Calculated properties

C1 O3 Pb1 (space group P21/m) | HSE06 | calculated band gap 5.12 eV; vs measured: C1 O3 Pb1 (Pnma): band gap = 4.4 eV
molybdenite (MoS2) (space group P63/mmc) | r2SCAN+D4 | density 4.88 g/cm³ | energy above competing phases -256 meV/atom; vs measured: density = 5060 kg/m³ (hexagonal, 298 K)
barium strontium aluminum telluride (BaSrAl8Te14) (space group P1) | r2SCAN+rVV10 | volume 33.5 Å³/atom
actinium ruthenium phosphide (AcRu2P2) (space group I4/mmm) | r²SCAN | net magnetic moment 0.00 μB/atom
delta′-Ti2N | r²SCAN | net magnetic moment 0.00 μB/atom
scandium titanium oxide (Sc2TiO5) (space group Cc) | r2SCAN+rVV10 | calculated least direct gap 3.75 eV
potassium manganese cobalt phosphide (K3Mn2CoP3) (space group Pmmn) | r²SCAN | net magnetic moment 0.27 μB/atom
barium hafnium oxide (Ba3Hf2O7) (space group I4/mmm) | r²SCAN | electronic permittivity by r2SCAN 4.16
KNaThF6 (space group P-3) | r²SCAN | volume 15.0 Å³/atom; vs measured: volume = 15.10 Å³/atom (diffraction)
ε-Fe5Al8 | r²SCAN | net magnetic moment 0.00 μB/atom
strontium chromium osmium oxide (Sr2CrOsO6) (space group P4/mcc) | r2SCAN+U | density 7.15 g/cm³ | energy above competing phases 29 meV/atom
elpasolite Rb2KHoF6 (space group Fm-3m) | r²SCAN | formation energy -3.57 eV/atom